Q: What does rVV10 give for ordered MoPtSe₃.₅Te₀.₅ (P3m1, trigonal) (cell parameters taken from Zr₂Pt₂Se₇Te) (remark: without LO-TO splitting)?
A: The highest-frequency Γ mode without LO–TO splitting is 207 cm⁻¹.

Q: What does DFT-PBEsol give for half-Heusler LuNiSb (F-43m) (at 8 GPa) (remark: without LO-TO splitting)?
A: The highest-frequency Γ mode without LO–TO splitting is 222 cm⁻¹.

Task: estimate the MACE-MPA-0 (machine-learned potential) result for GeSi₅ (C2/m, monoclinic) (remark: without LO-TO splitting).
Answer: highest-frequency Γ mode without LO–TO splitting 413 cm⁻¹

Q: What does PET-OMat-S (machine-learned potential) give for D019 Mn₃Ge (+2.4% (112̄0) biaxial strain, out-of-plane dimension fixed) (remark: without LO-TO splitting)?
A: The highest-frequency Γ mode without LO–TO splitting is 285 cm⁻¹.

Q: What does DFT-r2SCAN give for NiO (P4₂/mmc, tetragonal) (remark: without LO-TO splitting)?
A: The highest-frequency Γ mode without LO–TO splitting is 704 cm⁻¹.
Experimentally, NiO (R-3m) has a highest zone-centre phonon of 398.6 cm⁻¹ (295 K, infrared reflectivity).

Task: estimate the vdW-DF3-opt2 result for AgLiTe (P6̄m2, hexagonal) (remark: without LO-TO splitting).
Answer: highest-frequency Γ mode without LO–TO splitting 165 cm⁻¹

Q: What does DFT-r2SCAN give for B19 PdTi (remark: without LO-TO splitting)?
A: The highest-frequency Γ mode without LO–TO splitting is 247 cm⁻¹.

Q: What does DFT-HSE06 give for Ba2ReH7 (Cm) (remark: without LO-TO splitting)?
A: The highest-frequency Γ mode without LO–TO splitting is 2015 cm⁻¹.

Task: estimate the DFT-PBEsol result for ordered InP₀.₂₅Sb₀.₇₅ (R3m, rhombohedral) (biaxially strained by -3% in the (0001) plane) (remark: without LO-TO splitting).
Answer: highest-frequency Γ mode without LO–TO splitting 300 cm⁻¹

Q: What does PET-OMat-S+D3(BJ) (machine-learned potential) give for C40 MoSi₂ (biaxially strained by +1.2% in the (101̄0) plane) (remark: without LO-TO splitting)?
A: The highest-frequency Γ mode without LO–TO splitting is 416 cm⁻¹.
In the lab, unstrained MoSi2 (I4/mmm) shows a highest zone-centre phonon of 440 cm⁻¹ (Raman scattering).

Q: What does SevenNet-0 (machine-learned potential) give for Co6Zn3Si2Ge (Cmmm) (+2% biaxial strain in the (001) plane) (remark: without LO-TO splitting)?
A: The highest-frequency Γ mode without LO–TO splitting is 337 cm⁻¹.

Q: What does DFT-r2SCAN give for AlBP₂ (R3m, rhombohedral) (under uniaxial strain of +1% in the [0001] direction) (remark: without LO-TO splitting)?
A: The highest-frequency Γ mode without LO–TO splitting is 700 cm⁻¹.

Q: What does DFT-r2SCAN give for YSc5WO12 (P1) (+2% biaxial strain in the (001) plane) (remark: without LO-TO splitting)?
A: The highest-frequency Γ mode without LO–TO splitting is 821 cm⁻¹.

Q: What does MACE-MPA-0 (machine-learned potential) give for AgNiY₂ (Amm2, orthorhombic) (sheared by +6.75% between the [001] and [100] axes) (remark: without LO-TO splitting)?
A: The highest-frequency Γ mode without LO–TO splitting is 168 cm⁻¹.

Task: estimate the DFT-PBEsol result for Ge₂BiSbS₅ (Cm, monoclinic) (cell parameters taken from Ge₂BiSbSe₅) (remark: without LO-TO splitting).
Answer: highest-frequency Γ mode without LO–TO splitting 297 cm⁻¹

Q: What does HSE06+D3 give for 2H-WSe₂ (sheared by +2.4% between the [112̄0] and [11̄00] axes) (remark: without LO-TO splitting)?
A: The highest-frequency Γ mode without LO–TO splitting is 323 cm⁻¹.
As measured, unstrained WSe2 (P63/mmc) has a highest zone-centre phonon of 310 cm⁻¹ (resonant Raman scattering).

Task: estimate the DFT-PBEsol result for Cd₄KSb₃ (P4/mmm, tetragonal) (remark: without LO-TO splitting).
Answer: highest-frequency Γ mode without LO–TO splitting 146 cm⁻¹

Task: estimate the rVV10 result for HfZrSnS6 (R3) (at 1 GPa) (remark: without LO-TO splitting).
Answer: highest-frequency Γ mode without LO–TO splitting 321 cm⁻¹

Task: estimate the DFT-r2SCAN result for InHg₂CuSe₄ (I4̄2m, tetragonal) (cell parameters taken from CuHg₂GaSe₄) (remark: without LO-TO splitting).
Answer: highest-frequency Γ mode without LO–TO splitting 219 cm⁻¹

Task: estimate the PET-OMat-S (machine-learned potential) result for InGa3AlSb5 (R3m) (remark: without LO-TO splitting).
Answer: highest-frequency Γ mode without LO–TO splitting 309 cm⁻¹

Task: estimate the DFT-PBEsol result for Sc2InGa2N5 (I4mm) (remark: without LO-TO splitting).
Answer: highest-frequency Γ mode without LO–TO splitting 696 cm⁻¹

Q: What does DFT-HSE06 give for ordered Sn₀.₂₅Ge₀.₁₂₅Si₀.₆₂₅ (P4̄2m, tetragonal) (remark: without LO-TO splitting)?
A: The highest-frequency Γ mode without LO–TO splitting is 449 cm⁻¹.

Task: estimate the rVV10 result for P₃Cl (Cmc2₁, orthorhombic) (remark: without LO-TO splitting).
Answer: highest-frequency Γ mode without LO–TO splitting 450 cm⁻¹

Q: What does HISS give for ordered Ga₀.₅Al₀.₅As₀.₇₅Sb₀.₂₅ (C2, monoclinic) (biaxially strained by -3% in the (001) plane) (remark: without LO-TO splitting)?
A: The highest-frequency Γ mode without LO–TO splitting is 388 cm⁻¹.

Task: estimate the PET-MAD-S 1.6 (machine-learned potential) result for Ga₅N₄P (R3m, rhombohedral) (remark: without LO-TO splitting).
Answer: highest-frequency Γ mode without LO–TO splitting 692 cm⁻¹

Task: estimate the PBE0 result for ZnCu₂SiO₄ (C2/m, monoclinic) (remark: without LO-TO splitting).
Answer: highest-frequency Γ mode without LO–TO splitting 794 cm⁻¹

Q: What does HISS give for Ge3N2 (R-3m) (remark: without LO-TO splitting)?
A: The highest-frequency Γ mode without LO–TO splitting is 644 cm⁻¹.

Q: What does DFT-PBEsol give for GeP₂ (Pa3̄, cubic) (pressurized to 4 GPa) (remark: without LO-TO splitting)?
A: The highest-frequency Γ mode without LO–TO splitting is 484 cm⁻¹.

Task: estimate the DFT-HSE06 result for perovskite NiLiH₃ (remark: without LO-TO splitting).
Answer: highest-frequency Γ mode without LO–TO splitting 1717 cm⁻¹

Task: estimate the DFT (LDA) result for AlZnMgBa (F4̄3m, cubic) (pressurized to 1.5 GPa) (remark: without LO-TO splitting).
Answer: highest-frequency Γ mode without LO–TO splitting 210 cm⁻¹

Q: What does DFT-PBEsol give for LaSr2Ca3 (P4/mmm) (remark: without LO-TO splitting)?
A: The highest-frequency Γ mode without LO–TO splitting is 147 cm⁻¹.

Q: What does DFT-r2SCAN give for In3Al2P3As2 (Imm2) (remark: without LO-TO splitting)?
A: The highest-frequency Γ mode without LO–TO splitting is 415 cm⁻¹.